SCAN+rVV10 predicts that Ba₂CdO₃ (space group #71) has a cell volume per atom of 18 Å3/atom.
HSE predicts that In3AsSeS (space group C2) has a cell volume per atom of 23 Å3/atom.
r2SCAN+SOC gives Zr₂VMo₂ (space group #166) a cell volume per atom of 18 Å3/atom.
HSE predicts that PbMgSSe (space group #12) has a cell volume per atom of 29 Å3/atom.
PET-OMat-S (machine-learned potential) gives Y₂VAsO₈ (space group #119) a cell volume per atom of 14 Å3/atom.
r²SCAN gives SrBiBS₄ (space group #12) (-1.2% biaxial strain parallel to (100)) a cell volume per atom of 23 Å3/atom.
In the lab, GaAs (F-43m) shows a volume of 22.59 Å³/atom (diffraction). LDA gives GaAs (space group Cmc21) a cell volume per atom of 22 Å3/atom.
GGA-PBEsol gives Na₃Ag₂AuC₆ (space group #12) a cell volume per atom of 18 Å3/atom.
r2SCAN+D4 gives K3ClBr2 (space group P-3m1) a cell volume per atom of 34 Å3/atom.
r²SCAN gives ordered In₀.₂Al₀.₈P₀.₈Sb₀.₂ (space group #160) (-3% [112̄0] uniaxial strain) a cell volume per atom of 23 Å3/atom.
TM gives SrPt₃Ga₂ (space group #191) a cell volume per atom of 18 Å3/atom.
TPSSh predicts that Tl₂SnTe (space group #122) has a cell volume per atom of 40 Å3/atom.
As measured, Ba2BiSbO6 (R-3) has a volume of 15.66 Å³/atom (diffraction). r2SCAN+rVV10 predicts that rhombohedral double perovskite Ba₂BiSbO₆ has a cell volume per atom of 16 Å3/atom.
HSE predicts that Zr₄RuCu (space group #65) has a cell volume per atom of 19 Å3/atom.
MACE-MPA-0 (machine-learned potential) gives CdMg₂O₃ (space group #156) a cell volume per atom of 14 Å3/atom.
r²SCAN gives Na₃Sr₃AsSb₂ (space group #189) (under an applied pressure of 6 GPa) a cell volume per atom of 27 Å3/atom.
r2SCAN+SOC predicts that ZnAl₄P₄S (space group #160) has a cell volume per atom of 20 Å3/atom.
HSE gives LaNb2Ru3 (space group P4/mmm) a cell volume per atom of 18 Å3/atom.
PET-OMAD-S (machine-learned potential) predicts that ordered In₀.₂Ga₀.₂Al₀.₆N (space group #160) (+3% biaxial strain parallel to (0001)) has a cell volume per atom of 12 Å3/atom.
r2SCAN+SOC gives ordered Sn₀.₃₇₅Si₀.₁₂₅Ge₀.₅ (space group #160) a cell volume per atom of 27 Å3/atom.
GGA-PBEsol predicts that LiSbTe₂ (space group #99) has a cell volume per atom of 28 Å3/atom.
HSE predicts that HfPdPtAu (space group #22) has a cell volume per atom of 17 Å3/atom.
GGA-PBEsol gives B20 RuGe (space group P213) (+1.5% biaxial strain in the (111) plane) a cell volume per atom of 14 Å3/atom.
r²SCAN predicts that Cs₃Au₂Cl (space group #71) has a cell volume per atom of 46 Å3/atom.